With PBEsol, we obtain for FeRh4ZnSnPb (I-4m2) a volume of 15.1 Å³ per atom.
With r2SCAN+rVV10, we obtain for a (010)-oriented V9Ir surface (C2/m) (film 8.4 angstroms in thickness) a surface energy of 3.13 J/m².
Calculations on LaCo2 (Fd-3m) with PBEsol yield a lattice constant a of 7.140 Å. When LaCo2 (Fd-3m) is measured, a = 7.449 Å.
With r2SCAN+D3(BJ), we obtain for Ta3WS6Te2 (P1) a density of states within about 0.4 eV of the Fermi level of 0.483 states/eV per atom.
With HSE06, we obtain for a (100)-oriented Ag2Ga2SSe3 surface (C2) (film 10.9 angstroms in thickness) a mean distance to the nearest neighbour of 2.373 Å, a distance between the film's outermost nuclei of 11.36 Å and a shortest distance between two atoms of 2.256 Å.
Calculations on TiGeO4 (P21/c) with SevenNet-0 (machine-learned potential) yield a volume of 10.2 Å³ per atom.
With r2SCAN, we obtain for YTl2BiS4 (P2/m) a lattice constant a of 7.077 Å, a lattice constant b of 4.064 Å and a lattice constant c of 7.814 Å.
With HISS, we obtain for ZrWN (P4/nmm) a density of states within about 0.4 eV of the Fermi level of 0.633 states/eV per atom.
Calculations on a (100)-oriented SrMg2InSn surface (I4mm) (film 9.3 angstroms in thickness) with PBEsol (remark: doubtful: the k-mesh, or the interpolation on it, may be too coarse) yield a work function of 3.53 eV.
With LDA, we obtain for a (11-20)-oriented CrN surface (P63/mmc) (film 6.6 angstroms in thickness) (remark: doubtful: it includes the strain energy of another functional's geometry) a surface energy of 3.33 J/m².
With EAM (force field), we obtain for Pt2Cu13 (P-1) a volume of 11.7 Å³ per atom.
Calculations on Sr3LaFe4O12 (Im-3m) with HSE06 (remark: doubtful) yield a spin polarisation near the Fermi level of 99.98 %.
With HSE06, we obtain for a (101) film of RhAuIn4 (about 7 Å thick ({111} on the underlying cubic axes), with Tl for the outermost In) a work function of 3.93 eV.
Calculations on an Al_Ge center in Zr4AuGe (P4/mcc) (1 of 4 replaced) with PET-MAD-S 1.6 (machine-learned potential) yield a substitution energy of 0.98 eV.
With rev-vdW-DF2, we obtain for a (001)-oriented Ba4GeBr4 surface (C2/m) (film 10.0 angstroms in thickness) an electron affinity of 2.76 eV.
Calculations on the (110) surface of TaNb3Ru4 (P4/mmm) (4.3 Å film) with r2SCAN yield a surface energy of 2.40 J/m².
Calculations on a (100) film of SrInAlTe4 (about 12 Å thick (on the ordered crystal's own axes), with Se for the outermost Te) with HISS yield a computed smallest direct gap of 2.390 eV.
Calculations on Sc2WBiO8 (Cmmm) with MACE-MPA-0 (machine-learned potential) yield a volume of 13.1 Å³ per atom.
Calculations on a two-dimensional structure of InGaS2 (Cm) (2L) with rev-vdW-DF2 (remark: doubtful) yield an ionization potential of 5.80 eV.
Calculations on the (010) surface of CsAuSe3 (C2/c) (13.1 Å film) with HISS yield a computed smallest direct gap of 2.680 eV.
Calculations on a neutral Zn interstitial in Cd5ZnS5Te (P3m1) (36-atom cell) with B3PW91 yield a computed widest gap near the Fermi level of 1.094 eV and a computed gap between filled and empty levels of 1.094 eV.
With HSE06+D3(BJ), we obtain for HgInTeI (P3m1) a bulk modulus of 25 GPa.
With PET-OMat-S (machine-learned potential), we obtain for a neutral V_La center in LaRuIn5 (P4/mmm) (28-atom supercell, referenced to the pure elements) a defect formation energy of 2.89 eV.
With r2SCAN, we obtain for a Ba_Rb center (6-fold site) in Rb3RhH6 (Fm-3m) (1 of 12 replaced) a substitution energy of 1.01 eV.
With PBEsol, we obtain for a Sn_Bi center (6-fold site) in MnBi2Te4 (P-1) (1 of 8 replaced) (remark: not the ground state) a computed gap between filled and empty levels of 0.000 eV.
Calculations on Sc2NbB6 (P6/mmm) with rSCAN yield a density of states within about 0.4 eV of the Fermi level of 0.170 states/eV per atom.
With r2SCAN, we obtain for Sn substituting for Ge in GeSi7 (Pmn21) (1 in 4) a computed widest gap near the Fermi level of 0.537 eV and a computed gap between filled and empty levels of 0.537 eV.
Calculations on Hf3CoPt2Ge3 (Amm2) with PBEsol yield a volume of 16.0 Å³ per atom.
With PBEsol, we obtain for an As_Se center in MgZn3SeTe3 (R3m) (1 of 4 replaced) (remark: doubtful) a net spin moment of the cell of 0.400 μB and a largest spin moment on one atom of 0.046 μB.
Calculations on a neutral Rh-on-In antisite (site 3 of 3) in Ca2RhIn8 (P4/mmm) (33-atom cell) with r2SCAN yield a density of states within about 0.4 eV of the Fermi level of 0.410 states/eV per atom.
With r2SCAN, we obtain for a (101)-oriented ScV2Ga4 surface (I4/mmm) (film 4.0 angstroms in thickness) a density of states within about 0.2 eV of the Fermi level of 0.868 states/eV per atom.
Calculations on a neutral V_Pb center (next to 6 S) in Pb7S6Se (R-3) (28-atom supercell, referenced to the pure elements) with MS1 (remark: doubtful: it includes the strain energy of another functional's geometry) yield a defect formation energy of 1.76 eV.